Calculated properties

As measured, unstrained Al2Ti (Cmmm) has a volume of 16.09 Å³/atom (diffraction).
Task: estimate the PET-OMAD-S (machine-learned potential) result for ZrGa2-type Al2Ti (-2.4% equibiaxial strain in (001)).
Answer: volume 15.1 Å³/atom

Q: What does PET-OMAD-S (machine-learned potential) give for a 2D form of InB2N3 (uniaxial ΔL/L0 = +3% along the in-plane direction orthogonal to a shortest lattice vector)?
A: The energy relative to the unstrained cell is 16.24 meV/atom and the uniaxial stress, positive in tension is 4.932 N/m.

Task: estimate the DFT-PBEsol result for W2HfTaN4 [Pmm2] (Pmm2 site ordering, fraction of unlike pairs = 44%).
Answer: density of states within about 0.4 eV of the Fermi level 0.279 states/eV per atom

Task: estimate the AM05 result for B2 RuHf [Pm-3m].
Answer: density of states within about 0.2 eV of the Fermi level 0.226 states/eV per atom, mean Fermi velocity 7.321 10⁵ m/s, shear modulus (Hill average) 107.3 GPa, Young's modulus (Hill average) 276.4 GPa, elastic constant C11 410.8 GPa and elastic constant C12 120.3 GPa

Task: estimate the PET-OMat-S+D3(BJ) (machine-learned potential) result for a 2D form of MoWS4 (uniaxial strain εxx = +0.8%, x ∥ shortest lattice vector).
Answer: lowest optical phonon at the zone centre (negative if imaginary) 145.6 cm⁻¹

Q: What does DFT-PBE give for Zn5S4Se [R3m] ([11-20] axis strained uniaxially by -0.75%)?
A: The hole mass (harmonic mean over directions) is 0.401 m_e, the energy relative to the unstrained cell is 0.356 meV/atom and the uniaxial stress, positive in tension is -0.650 GPa.

Task: estimate the DFT-PBEsol result for Cd2SSe [R-3m].
Answer: volume 20.8 Å³/atom

Q: What does SCAN give for Ag2La [P6/mmm] (at the lattice parameters of LaZn2)?
A: The theoretical band gap is 0.00 eV.